Crystal & Symmetry & Case & Method & Remark & Result & experiment \\
\hline
rhombohedral ordered Cd0.4Hg0.6Te & No. 160 & -1% biaxial strain in the (0001) plane & HISS & - & theoretical minimum direct energy gap 0.763 eV; energy relative to the unstrained structure 1.832 meV per atom; average in-plane normal stress (+ tensile, − compressive) -0.853 GPa & - \\
tetragonal ordered ZnS0.8Se0.2 & No. 82 & - & HLE17 & - & theoretical minimum direct energy gap 3.063 eV & - \\
tetragonal GaAl2P2Sb & No. 119 & at 3 GPa & rSCAN & - & theoretical minimum direct energy gap 1.293 eV & - \\
tetragonal BeZn2CdTe4 & No. 111 & - & PBEsol & - & theoretical minimum direct energy gap 1.371 eV & - \\
Ag2Ga2STe3 & C2 & at 3 GPa & HISS+SOC & - & theoretical minimum direct energy gap 1.865 eV & - \\
monoclinic ruthenium diselenide & No. 12 & - & rVV10 & doubtful: the gap is so narrow that the bands may be crossed or inverted & theoretical minimum direct energy gap 0.081 eV & - \\
In6P3SbAs2 & Cm & - & TASK & - & theoretical minimum direct energy gap 0.644 eV & - \\
half-Heusler NbRuSb & No. 216 & -3.6% biaxial strain in the (001) plane & r²SCAN & - & theoretical minimum direct energy gap 1.541 eV & - \\
tetragonal BeGaAlTe4 & No. 82 & +1.6% biaxial strain in the (001) plane, other dimensions held & r²SCAN & - & theoretical minimum direct energy gap 2.163 eV & - \\
tetragonal magnesium indium selenide & No. 121 & -0.8% biaxial strain in the (110) plane & HSE06 & - & theoretical minimum direct energy gap 1.964 eV; energy relative to the unstrained structure 0.797 meV per atom; average in-plane normal stress (+ tensile, − compressive) -0.558 GPa & - \\
Cs4Cu4Te3Se & Cm & -4.5% uniaxial strain along [100], other dimensions held & r2SCAN+SOC & - & theoretical minimum direct energy gap 1.665 eV & - \\
BeZn3Te4 & I-42m & +1% biaxial strain in the (001) plane & DSH & - & theoretical minimum direct energy gap 3.011 eV & - \\
tetragonal CsZnTlF4 & No. 107 & - & WC & - & theoretical minimum direct energy gap 4.385 eV & - \\
tetragonal AgHg2AlTe4 & No. 121 & at 1.5 GPa & evGW0@r2SCAN & - & theoretical minimum direct energy gap 1.029 eV & - \\
AlB2N3 & P3m1 & - & AM05 & - & theoretical minimum direct energy gap 4.005 eV & - \\
tetragonal BeHg4Se5 & No. 82 & +1% biaxial strain in the (001) plane & r2SCAN+D3(BJ) & doubtful: the gap is so narrow that the bands may be crossed or inverted & theoretical minimum direct energy gap 0.101 eV & - \\
tetragonal aluminum phosphide & No. 136 & +3% biaxial strain in the (100) plane, other dimensions held & RS-DDH & - & theoretical minimum direct energy gap 2.456 eV & unstrained AlP (phase not stated): smallest direct gap 3.62 eV (77 K) \\
tetragonal SbSeO & No. 139 & on the lattice of BiSeO & M06-SX & doubtful & theoretical minimum direct energy gap 1.022 eV & - \\
MgSe2 & I4/mcm & - & r²SCAN & - & theoretical minimum direct energy gap 0.859 eV & - \\
K2NiF4-type Ca2SiO4 & I4/mmm & +0.8% uniaxial strain along [110] & B3PW91 & - & theoretical minimum direct energy gap 7.227 eV & - \\
MgZn2O3 & I4/mmm & at 1.5 GPa & DD-RSH-CAM & - & theoretical minimum direct energy gap 5.629 eV & MgZn2O3 (alloy, P63mc): band gap 3.99 eV (film, optical transmission) \\
monoclinic Cu2ZrTe3 & No. 12 & at 4 GPa & HSE06 & doubtful & theoretical minimum direct energy gap 0.546 eV & - \\
gamma-tellurium dioxide & No. 19 & -3.6% uniaxial strain along [100], other dimensions held & MS0 & - & theoretical minimum direct energy gap 3.422 eV & unstrained TeO2 (alpha-TeO2 (paratellurite), P41212): smallest direct gap 3.79 eV (powder, diffuse reflectance spectroscopy) \\
tetragonal beryllium selenide & No. 136 & -2% uniaxial strain along [001] & TASK & - & theoretical minimum direct energy gap 4.888 eV & unstrained BeSe (zincblende, F-43m): smallest direct gap 5.5 eV (direct gap at zone centre) \\